DFT results

Crystal  Symmetry  Case  Method  Remark  Result  measured
GaPt₂Sb(100) slab  Pmn2₁  5.7 Å thin film  GGA-PBEsol  -  density of states within about 0.2 eV of the Fermi level 0.566 states/eV per atom  -
B2NP  R3m  Ge substituting for B (next to 1 N), 1 in 14  mBJ  -  calculated widest gap near the Fermi level 0.673 eV; calculated gap between filled and empty levels 0.000 eV  -
Sc2GaN3  I4/mmm  (001) surface, 6.6 Å film  DFT-LDA  doubtful: it includes the strain energy of another functional's geometry  surface energy 1.27 J/m²  -
wurtzite CdTe  P63mc  (10-10) surface, 4.0 Å film  r2SCAN+D4  -  ionization potential 5.53 eV  CdTe (F-43m): ionisation energy 5.9 eV (photoemission threshold)
HfN₂Nb(112̄0) slab  P6̄m2  6.1 Å thin film  GGA-PBE  -  mean distance to the nearest neighbour 2.099 Å; distance between the film's outermost nuclei 4.500 Å; shortest distance between two atoms 2.009 Å  -
wolframite-type MgWO4  P2/c  (010) surface, 17.3 Å film  GGA-PBE  -  electron affinity 3.52 eV  -
ordered CdS₀.₅Se₀.₂₅Te₀.₂₅  Pm  -  r²SCAN  -  lattice constant a 7.067 Å; lattice constant b 4.327 Å; lattice constant c 7.483 Å  -
Sn3GeSb4  P-3m1  -  GGA-PBE  doubtful: the cell and its end members may not have kept one structure  energy of mixing from GeSb and SnSb in the P63/mmc structure 6.579 meV/atom  -
r-boron nitride  -  atomically thin sheet, 5L  PBE0@PBE  -  calculated smallest direct gap 6.254 eV  BN (hexagonal (h-BN), P63/mmc): smallest direct gap 6.4 eV (film, 300 K, photocurrent spectroscopy)
NaAsF₆ (sodium hexafluoroarsenate)  Fm3̄m  (001) surface, 8.1 Å thin film  PBEsol+D3  -  ionization potential 9.71 eV  -
CrCsS₂(112̄0) slab  R3̄m  3.7 Å thin film  GGA-PBEsol  -  net moment 0.75 μB per atom  -
HfSeTe  P3m1  atomically thin sheet, 2L  rev-vdW-DF2  -  density of states within about 0.2 eV of the Fermi level 0.151 states/eV per atom  -